Calculated properties

Sr-Mg compound Sr2Mg7 in R-3m
functional: r²SCAN
mean atomic volume: 29 Å3/atom

Ti53CdC27N27 in P1
functional: r²SCAN
mean atomic volume: 10 Å3/atom

calcium cadmium tin arsenide CaCdSn2As4 in I-4
functional: r²SCAN+rVV10
mean atomic volume: 30 Å3/atom

Pd4SiAs in Pnma
functional: r²SCAN
mean atomic volume: 15 Å3/atom

Mg8Hg3GeS12 in P1
functional: r²SCANh
mean atomic volume: 24 Å3/atom

CuGeAsSe in R3m
functional: HSE06+D3
mean atomic volume: 21 Å3/atom

Mg2ZnSeS2 in Cmc2_1
functional: HSE
mean atomic volume: 23 Å3/atom

Ti-W-In compound Ti47WIn16 in Cm
functional: r²SCAN
mean atomic volume: 18 Å3/atom

Sc-Cd compound ScCd15 in P4/mmm
functional: r²SCAN
mean atomic volume: 22 Å3/atom

BaSb3 in C2/m
functional: r²SCAN+rVV10
mean atomic volume: 35 Å3/atom

barium nickel germanide Ba2Ni5Ge4 in C2/m
functional: r²SCAN
mean atomic volume: 19 Å3/atom

ZnInAsTe in Pmn2_1
functional: HSE
mean atomic volume: 29 Å3/atom

Li-Mg-Pd compound LiMgPd2 in Fm-3m
functional: r²SCAN
mean atomic volume: 14 Å3/atom

iron gallium silicide Fe3GaSi2 in P-3m1
functional: GGA-PBEsol
mean atomic volume: 11 Å3/atom

zinc gallium aluminum selenide ZnGaAlSe4 in I-4
functional: r²SCAN
mean atomic volume: 24 Å3/atom

hafnium silicide HfSi in Fm-3m
functional: r²SCAN
mean atomic volume: 19 Å3/atom
lab value: HfSi (Pnma): volume 16.97 Å³/atom (diffraction)

CaZrV2O8 in I-4m2
functional: PBE0
mean atomic volume: 13 Å3/atom

HfGeTe in P4/nmm
functional: r²SCAN
mean atomic volume: 24 Å3/atom
lab value: volume 21.22 Å³/atom (diffraction)

Ca-Rh-Ga compound Ca3Rh4Ga4 in I-43m
functional: r²SCAN
mean atomic volume: 20 Å3/atom

lead scandium indium oxide Pb8ScIn15O40 in Cm
functional: r²SCAN
mean atomic volume: 15 Å3/atom

barium palladium oxide Ba2PdO4 in Pbam
functional: r²SCAN
mean atomic volume: 16 Å3/atom

barium vanadium oxide Ba3VO5 in P4/ncc
functional: r²SCAN+U
mean atomic volume: 18 Å3/atom

yttrium molybdenum oxide Y6MoO12 in R-3
functional: r²SCAN
mean atomic volume: 13 Å3/atom

Hf3Zn2Ga10Al in C2, no spin
functional: r²SCAN+rVV10
mean atomic volume: 17 Å3/atom